Calculated properties

Crystal	Space group	lab value	Method	Average volume per atom [Å³ per atom]
AuCd3	Pm-3m	AuCd3 (P63cm): volume = 20.38 Å³/atom (diffraction)	DFT (PBE)	20.4